First-principles data

Ca3Mg5Cu2P6 (space group P3m1, no. 156) by HSE06 hybrid DFT => calculated energy gap 1.03 eV
TlGaF6 (space group R-3, no. 148) by DFT (PBEsol) => calculated density 5.90 g cm⁻³
Na3BaLaO4 (space group Pm, no. 6) by r2SCAN meta-GGA => calculated smallest valence-to-conduction band separation at the same k-point 3.40 eV
KLiAu2O4 (space group Pmmm, no. 47) by HSE06+D3 => magnetic moment 0.00 μB/atom
(010) CsSiN2H surface (space group Pca21, no. 29) by r2SCAN+rVV10 => γ_surf 0.14 J m-2
AcRu2B2 (space group Fddd, no. 70) by r2SCAN meta-GGA => calculated energy gap 0.00 eV
H/Ge4/H (strain ε = −1%, electron density n_s = 1.5×10¹³ cm⁻²) by VASP (PBE, rigid bands) => bandgap Stark shift -44 meV, gate voltage 2.28 V, capacitance-equivalent thickness (CET) 1.74 nm
ScGa2AlO6 (space group R3, no. 146) by HSE06 hybrid DFT => calculated energy gap 5.99 eV
MgO: MgO with 2 B and 1 N added, and 1 Mg and 1 O removed, in charge state +1, structure 4294b3 by our DFT code (PBEsol) => energy change from the start -2.57 eV
CuAlI4 (space group I-4, no. 82) by r2SCAN meta-GGA => formation energy -0.61 eV/atom
(001) Rh14Cu6Sn9 surface (space group C2/m, no. 12) by r2SCAN meta-GGA => adsorption energy of intact CH4 (r²SCAN) -0.18 eV
NaLaTiO4 (space group P4/nmm) by HSE06 hybrid DFT => calculated smallest valence-to-conduction band separation at the same k-point 4.40 eV
KLiS (space group P4/nmm), P on S's site by r2SCAN, against HSE06's band edges => depth of the donor charge transition level from the CBM 3.47 eV, acceptor ionization energy of the dopant 1.93 eV, min(E_T − E_V, E_C − E_T) for the deepest defect level 1.93 eV
GaP subjected to +0.45% strain with Mg impurities at a density of 1×10¹³ cm⁻³ by VASP (r2SCAN) (remark: the next with an even envelope) => spacing to the next energy level 26.0 meV
Si: the Si(001) surface with 1 P and 1 H added, structure 347be5 by our DFT code (PBEsol) => energy change from the start -0.51 eV
(001) BaIrGa surface (space group P4/nmm, no. 129) by r2SCAN meta-GGA => work function 1.92 eV
La3PdAg2In3 (space group P-62m, no. 189) by DFT (PBEsol) => formation energy -0.57 eV/atom
La3CuGeSe7 (space group P63, no. 173) by r2SCAN meta-GGA => magnetic moment 0.00 μB/atom
AgCuZnCl4 (space group Pc, no. 7) by r2SCAN meta-GGA => calculated density 3.69 g cm⁻³, cohesive energy 2.82 eV/atom
ScO(OH) (space group Cmc21, no. 36) by r2SCAN+rVV10 => magnetic moment 0.00 μB/atom
ThCoSi (space group P4/nmm), (001) surface by r2SCAN+rVV10 => γ_surf 0.89 J m-2
TaNiGe (space group Pnma, no. 62) by r2SCAN meta-GGA => formation energy -0.45 eV/atom
rutile (TiO2) by HSE06 hybrid DFT => calculated energy gap 3.39 eV [experiment: band gap 3.0 eV (rutile)]
Ba3Y2O5Se (space group P4/mmm, no. 123) by r2SCAN meta-GGA (remark: without LO-TO splitting) => highest phonon wavenumber at q = 0 (without LO–TO splitting) 663 cm⁻¹
SnO, doped with 10^18.5 cm⁻³ Na, grown at 300 °C with anion share 1 and 10^−2 bar of hydrogen, annealed at 250 °C by VASP (PBEsol) (remark: hydrogen from H2 or its compound with the anion, whichever gives it the lower chemical potential; an upper limit) => log10 of the compensating charge density in cm⁻³ 12
Gd3Ni2B2N3 (space group I4/mmm, no. 139) by r2SCAN meta-GGA => formation energy -1.27 eV/atom
HgS2O7 (space group P21/c) by HSE06+D3 => calculated smallest valence-to-conduction band separation at the same k-point 4.56 eV, calculated density 4.62 g cm⁻³, formation energy with respect to competing phases 18 meV/atom
GaAsO4 (space group I-4) by r2SCAN+rVV10 => calculated density 3.70 g cm⁻³, cohesive energy 4.57 eV/atom [experiment: GaAsO4 (hexagonal, P3121): density 4.2 g/cm³]
scheelite-type CaMoO4 by HSE06 hybrid DFT => calculated energy gap 4.87 eV [experiment: band gap 3.87 eV (powder, optical band gap)]
GdBO3 (space group Pnma, no. 62) by r2SCAN meta-GGA (remark: the magnetic order is undecided) => largest atomic magnetic moment 6.88 μ_B, saturation magnetic polarisation J_s 0.00 T, ferromagnetic stabilization energy relative to the lowest competing magnetic order 0.0 meV per magnetic atom [experiment: GdBO3 (C2/c): saturation moment per atom 1.32 μB (powder, 2 K, magnetisation saturated in 9 T)]
CBr2(CH3)(CN) model by VASP (PBE-TS) => crystal lattice energy 64.5 kJ/mol, molar volume V/n 90.4 cm³/mol
CFI3 by our DFT code (PBE-D3) => crystal lattice energy 85.3 kJ/mol, molar volume V/n 96.4 cm³/mol